At the r2SCAN level, Pd2ZrIn (Fm-3m) shows a formation energy per atom of -0.75 eV per atom. In the lab, Ni2Si (Pnma) shows a Young's modulus of 160.88 GPa. According to revTPSS, δ-dinickel silicide has an orientation-averaged shear modulus G of 76.6 GPa, an isotropic Young's modulus of 207 GPa, an isotropic Poisson's ratio of 0.351, an elastic stiffness c11 of 302 GPa, an elastic stiffness c12 of 165 GPa and an elastic stiffness c13 of 164 GPa. When ErPdSb (F-43m) is measured, the Young's modulus is 123 GPa (half-Heusler, polycrystal, PEM). According to BEEF-vdW, MgAgAs-type ErPdSb has an orientation-averaged shear modulus G of 41.1 GPa, an isotropic Young's modulus of 106 GPa, an isotropic Poisson's ratio of 0.294, an elastic stiffness c11 of 132 GPa, an elastic stiffness c12 of 63.0 GPa and an elastic stiffness c13 of 63.0 GPa. As measured, NiCl2 (R-3m) has a volume of 20.31 Å³/atom (diffraction). At the revPBE level, CdCl2-type nickel(II) chloride (R-3m) (remark: it relaxed far from the starting structure) shows an atomic volume of 28.6 Å3/atom. Experiment gives Ba(N3)2 (P21/m) a formation enthalpy of -22.3 kJ/mol (monoclinic, 298 K). According to r2SCAN, Ba(N3)2 (P21/m) has a formation energy per atom of -0.23 eV per atom. According to r²SCAN+rVV10, barium hexaferrite (BaFe12O19) (P63/mmc) (remark: the highest polar mode's) has a zone-center TO phonon frequency of 667 cm⁻¹. In experiments on LaAlO3 (R-3c), the C33 is 411 GPa (Brillouin scattering and ultrasound), the C44 is 121 GPa (Brillouin scattering and ultrasound) and the C66 is 93 GPa (Brillouin scattering and ultrasound). According to BLYP, rhombohedral LAO has an elastic stiffness c33 of 340 GPa, an elastic stiffness c44 of 102 GPa and an elastic stiffness c66 of 102 GPa. At the PBEsol level, monoclinic MoO2 (P21/c) shows a μ_spin(Mo) of 0.00 μB. Measurements on Rb2CuVS4 (Fddd) find a volume of 26.55 Å³/atom (293 K, diffraction). At the PBE+U level, Rb2CuVS4 (Fddd) shows an atomic volume of 28.1 Å3/atom. When Ba3Ta2Se9 (P21/c) is measured, the band gap is 1.6 eV (monoclinic Ba3TM2Se9 type, powder, 298 K, UV-vis diffuse reflectance). At the r²SCAN+rVV10 with independent particles and HSE06's gap, where absorption reaches 1 per μm level, Ba3Ta2Se9 (P21/c) (on the r2SCAN+rVV10 structure) shows a theoretical optical band gap of 2.02 eV. Experimentally, HfO2 (P21/c) has a band gap of 5.7 eV (monoclinic). According to r²SCANh, monoclinic hafnia (P21/c) (on the r2SCAN structure) has a theoretical band gap Eg of 5.47 eV. As measured, Nb3Se5Cl7 (P21/m) has a band gap of 1.49 eV (monoclinic, 300 K). According to B3LYP, Nb3Se5Cl7 (P21/m) (remark: it relaxed far from the starting structure) has a theoretical smallest direct gap of 2.77 eV.